Computed values

## Mg3Be3Se4Te2 (P3m1)
HSE06 hybrid DFT results
calculated band gap: 2.1 eV

## Nb2FePtSn2 (I-42d), biaxial ε∥ = -1.5%, (100) plane
r²SCANh results
calculated smallest direct gap: 1.298 eV
strain-induced change in total energy: 8.313 meV/atom
direction-averaged in-plane stress σip (positive for tension): -4.816 GPa

## Fe2AlSi2 (P-3m1)
DFT (PBEsol) results
bulk modulus K: 192 GPa

## Ca3AlO (Pm-3m)
DFT (PBEsol) results
average volume per atom: 22 Å^3/atom

## SnO2 (Pnma), same cell size and shape as PbO2
HSE06 hybrid DFT results
remark: without LO-TO splitting
ω_max(Γ): 635 cm^-1
expt.: unstrained SnO2 (rutile (cassiterite), P42/mnm): highest zone-centre phonon 773 cm⁻¹ (Raman)

## MoWSi2C4 (P3m1)
RPA@r²SCAN results
E_form: 0.2 eV per atom

## B3PAsSb (P3m1)
DFT (PBEsol) results
lowest q = 0 optical phonon frequency ν_opt (minus sign if imaginary): 101.3 cm^-1
mean electronic dielectric constant ε∞: 10.36
isotropically averaged linear thermal expansion coefficient (TEC) at room temperature: 3.981 ppm/°C
linear thermal expansion coefficient perpendicular to the c axis at room temperature: 4.184 ppm/°C
αc at room temperature: 3.572 ppm/°C
Grüneisen parameter at room temperature: 0.798

## Pb3CdSe4 (C2/m)
DFT (PBEsol) results
average volume per atom: 27 Å^3/atom

## SrSc2TiO6 (P-3m1)
DFT (PBEsol) results
remark: doubtful
hole effective mass mh* harmonically averaged over directions: 1.481 mₑ

## ordered Si0.5Ge0.5C (P-4m2)
r2SCAN meta-GGA results
average volume per atom: 11 Å^3/atom

## Sr2Rh3Al (R-3m)
PET-OMat-S (machine-learned potential) results
lowest q = 0 optical phonon frequency ν_opt (minus sign if imaginary): 58.94 cm^-1

## BaTaO3 (Pm-3m)
r²SCAN+rVV10 results
density of states N(E) averaged over approximately EF ± 0.4 eV: 0.232 states/eV per atom

## BaSrCrTaO6 (F-43m), at p = 4 GPa
HSE12 results
remark: not the ground state
average volume per atom: 12 Å^3/atom

## ordered RbAuSe0.75S0.25 (Imm2)
DFT (PBEsol) results
mean electronic dielectric constant ε∞: 4.827
directionally averaged long-wavelength refractive index: 2.197

## Hf8In (I4/mmm)
HSE06 hybrid DFT results
density of states N(E) averaged over approximately EF ± 0.4 eV: 0.697 states/eV per atom

## LiScPb2O6 (R3)
DFT-LDA results
remark: doubtful: it includes the strain energy of another functional's geometry
E_form: -2.1 eV per atom

## ZrIr (Cmcm)
HSE06 hybrid DFT results
calculated band gap: 0.0 eV

## ordered GaAs0.5Sb0.5 (P-4m2)
DFT (PBEsol) results
calculated band gap: 0.0 eV
expt.: GaAs0.5Sb0.5 (alloy, F-43m): band gap 0.81 eV

## Ni2Ga2Sn (P-3m1)
DFT (PBEsol) results
lowest q = 0 optical phonon frequency ν_opt (minus sign if imaginary): 92.52 cm^-1

## Nb2Ti3Mn (R-3m)
HSE06 hybrid DFT results
elastic constant C44: 73.20 GPa
ν_VRH: 0.290
longitudinal sound velocity vl (polycrystalline): 6.402 km/s
polycrystalline shear wave velocity: 3.482 km/s
Debye temperature derived from elastic moduli: 458.5 K

## LiScSTe (Cc)
r2SCAN meta-GGA results
static relative permittivity: 8

## rock-salt CaTe (Fm-3m), biaxial ε∥ = +3%, (110) plane
HSE06 hybrid DFT results
calculated band gap: 2.3 eV
expt.: unstrained CaTe (Fm-3m): optical gap 4.1 eV

## Na2YBiTe4 (P2/m)
DFT (PBEsol) results
E_form: -0.9 eV per atom

## MgLaAg2Cu2 (P-3m1)
HSE06 hybrid DFT results
lowest q = 0 optical phonon frequency ν_opt (minus sign if imaginary): 61.91 cm^-1

## KCd2InSe4 (I-42m)
DFT (PBEsol) results
average volume per atom: 31 Å^3/atom

## Ru2CoAl4 (R-3m), [11-20] axis strained uniaxially by -1%
HSE06 hybrid DFT results
calculated band gap: 0.0 eV

## RhZn2Ga (P4/mmm), same cell size and shape as RhCu2Ga
r2SCAN meta-GGA results
basal-plane resistivity scaling figure of merit (ρ0λ): 8.009 10⁻¹⁶ Ω m²
c-axis resistivity–mean free path product: 7.802 10⁻¹⁶ Ω m²

## ordered Ga0.5Al0.5O (R-3m), [1-100] axis strained uniaxially by -2.4%
PET-MAD-S 1.6 (machine-learned potential) results
strain-induced change in total energy: 6.395 meV/atom
uniaxial stress (tension positive): -8.547 GPa

## HfTiAg (P4/nmm)
HSE06 hybrid DFT results
average volume per atom: 19 Å^3/atom

## Mg2H2O3 (P-3m1), [11-20] axis strained uniaxially by -3%
r²SCAN+D3(BJ)-ATM results
calculated smallest direct gap: 4.796 eV

## ScCa2BiO6 (R3)
HSE06 hybrid DFT results
calculated smallest direct gap: 3.958 eV

## TiWGe4 (F222)
DFT (PBEsol) results
EPC constant λ: 0.627
electronic MFP λe (T = 300 K): 3.696 nm